We ran an optimally tuned hybrid (PBE-based) on tetragonal BaMgAsF (space group P4/nmm, no. 129) and found that its tuned SR EXX fraction is 28.6 % and its ⟨r²⟩ − ⟨r⟩² of the Wannier function used for tuning is 3.70 Å².

When monoclinic Na2Be5As4 (space group Cm, no. 8) is calculated with DFT (PBE), the crystallographic density Dx is 3.54 g/cm3, the energy above the convex hull of competing phases is 53 meV per atom and the atomisation energy per atom is 3.19 eV per atom.

When cubic CrSbTe (space group P2_13, no. 198) is calculated with DFT (PBE), the max. atomic moment is 2.96 μB, the saturation magnetization is 0.47 T and the FM stabilisation energy against the most favourable competing order is 57 meV per magnetic atom.

When LiMg2Be2B (space group R-3m) is calculated with r2SCAN meta-GGA, the cell volume per atom is 15 Å³/atom.

We ran HSE06+D3 on monoclinic TiGeBr6 (space group C2, no. 5) and found that its calculated Eg^dir is 1.89 eV, its crystallographic density Dx is 4.37 g/cm3 and its energy above the convex hull of competing phases is 32 meV per atom.

When rhombohedral NaLiBi2O6 (space group R3, no. 146) is calculated with r2SCAN meta-GGA, the magnetic moment per atom is 0.0 μB per atom.

We ran r2SCAN meta-GGA on orthorhombic ScAlSi (space group Cmcm, no. 63) (without spin polarization) and found that its cell volume per atom is 17 Å³/atom.

We ran vdW-DF-cx on trigonal ZrTiCl (space group P-3m1, no. 164) and found that its formation energy per atom is -0.8 eV per atom.

We ran HSE06 hybrid DFT on trigonal Zr2TiO3S3 (space group P31m, no. 157) and found that its calculated energy band gap is 2.2 eV.

We ran r2SCAN+rVV10 on KNaAs2Te2O12 (space group P-3) and found that its bulk modulus B0 is 75 GPa.

When tetragonal lithium magnesium orthosilicate (space group I-42m, no. 121) is calculated with r2SCAN meta-GGA, the magnetic moment per atom is 0.0 μB per atom.

When tetragonal Zr2Mn3Co3Ir2 (space group I-4, no. 82) is calculated with r2SCAN meta-GGA, the magnetic moment per atom is 1.5 μB per atom.

When orthorhombic Y5Pt2In4 (space group Pbam, no. 55) is calculated with PBEsol, fully quasi-harmonic, the mean linear thermal expansion coefficient at 300 K (full QHA, PBEsol) is 12.7 ppm/°C.

We ran r2SCAN+rVV10 on trigonal AgErTe2 (space group P3m1, no. 156) and found that its formation energy per atom is -1.0 eV per atom.

When orthorhombic K2SiP2 (space group Ibam, no. 72) is calculated with DFT (PBE), the magnetic moment per atom is 0.0 μB per atom.

When tetragonal ZrOs2Si2 (space group I4/mmm, no. 139) is calculated with r2SCAN meta-GGA, the crystallographic density Dx is 11.13 g/cm3, the atomisation energy per atom is 6.88 eV per atom and the D(EF) is 0.36 per eV per atom.

We ran r2SCAN meta-GGA on cubic K2LiAlF6 (space group Fm-3m) and found that its thermal pressure coefficient at 300 K (r2SCAN) is 5.16 MPa/K.

When trigonal V(OH)2 (space group P-3m1, no. 164) is calculated with HSE06 hybrid DFT, the calculated Eg^dir is 2.87 eV.

We ran HSE06 hybrid DFT on KPaOF4 (space group C2/m) and found that its calculated Eg^dir is 5.45 eV.

When Be2ScF7 (space group Immm) is calculated with r2SCAN meta-GGA, the formation energy per atom is -3.8 eV per atom.

When La2ThO3I3 (space group C2/m) is calculated with r2SCAN+rVV10, the cell volume per atom is 26 Å³/atom.

In the lab, Rb2Mn3S4 (orthorhombic, Cs2Mn3S4 type, Ibam) shows a density of 3.42 g/cm³ (single crystal, X-ray). When orthorhombic Rb2Mn3S4 (space group C222, no. 21) is calculated with DFT (PBE), the crystallographic density Dx is 3.56 g/cm3, the energy above the convex hull of competing phases is 4 meV per atom and the atomisation energy per atom is 3.77 eV per atom.

When orthorhombic CrTiO4 (space group Pmn2_1, no. 31) is calculated with r2SCAN+U, the crystallographic density Dx is 4.54 g/cm3, the energy above the convex hull of competing phases is 27 meV per atom and the D(EF) is 0.09 per eV per atom.

We ran r2SCAN0 on cubic caesium lithium molybdate and found that its cell volume per atom is 21 Å³/atom.

We ran DFT (PBE) on hexagonal LuIr3B2 (space group P6/mmm, no. 191) and found that its cell volume per atom is 13 Å³/atom.

We ran r2SCAN meta-GGA on cubic MoTc (space group Pm-3m, no. 221) and found that its magnetic moment per atom is 0.0 μB per atom.

We ran DFT (PBEsol) on Sm3Lu3MoTe2 (space group P-62m) and found that its ΔE(f → empty bands) in the Hubbard-I limit is 5.7 eV.

We ran r2SCAN+rVV10 on BaMnBeAs2 (space group P4/nmm) and found that its max. atomic moment is 3.80 μB, its saturation magnetization is 0.00 T and its FM stabilisation energy against the most favourable competing order is -504 meV per magnetic atom.

We ran diffusion Monte Carlo on cohesion (with LDA's fixed nodes) on trigonal antimony telluride iodide (space group P3m1, no. 156) and found that its atomisation energy per atom calculated with diffusion QMC is 2.32 eV per atom.

When monoclinic PaN2 (space group C2/c, no. 15) is calculated with r2SCAN meta-GGA, the max. atomic moment is 0.36 μB, the saturation magnetization is 0.21 T, the magnitude of the spin polarisation of the Fermi-level density of states is 12 % and the FM stabilisation energy against the most favourable competing order is 7 meV per magnetic atom.

When monoclinic Sc3Ir10Ga7 (space group C2/m, no. 12) is calculated with r2SCAN meta-GGA, the cell volume per atom is 15 Å³/atom.

As measured, Ba(OH)2 (P21/c) has a volume of 12.65 Å³/atom (10 K, diffraction). When Ba(OH)2 (space group Imm2) is calculated with r2SCAN+rVV10, the cell volume per atom is 13 Å³/atom.